Crystal; Symmetry; Case; Method; Remark; Result; experimental value
InAl2As2Sb; I-4m2; (100) surface, 10.6 Å film; r2SCAN+D4+SOC; -; surface energy 0.77 J/m2; -
BaMgS₂O₈; R3̄, rhombohedral; vanadium replacing S, 16.7% V doping; r²SCAN; -; "lattice constant a 4.958 Å; lattice constant c 21.96 Å; mean distance from the doped site to its 4 nearest neighbours 1.709 Å; change in volume per atom 1.918 %"; -
Fe₂Ir₅Ni₂ (100); C2/m, monoclinic; t_film = 10.5 Å; LDA; not the ground state; work function 4.82 eV; -
La₂MoO₆; I4₁/acd, tetragonal; Ru replacing Mo (Ru_Mo), 1 of 4 replaced; WC; doubtful; calculated widest gap near the Fermi level 0.736 eV; La2MoO6 (I41/acd): optical gap = 3.65 eV (at an unstated temperature, by reflection spectroscopy, on a powder)